Simulation summary

r2SCAN run on SrPbO3 in Pm-3m, cubic finished: ΔEf = -1.8 eV/atom; vs experiment: SrPbO3 (Pnma): formation enthalpy = -949.4 kJ/mol (powder, 298.15 K, isoperibol solution calorimetry in 6M HCl)
PBEsol run on Pt4Ge in Cmmm, orthorhombic finished: ΔEf = -0.2 eV/atom
r2SCAN run on K2LiCaAu in P4/nmm, tetragonal finished: ΔEf = -0.3 eV/atom
r2SCAN run on TbPO4 in Cmcm finished: ΔEf = -3.3 eV/atom; vs experiment: TbPO4 (I41/amd): formation enthalpy = -1969 kJ/mol (powder, 298.15 K, oxide-melt solution calorimetry)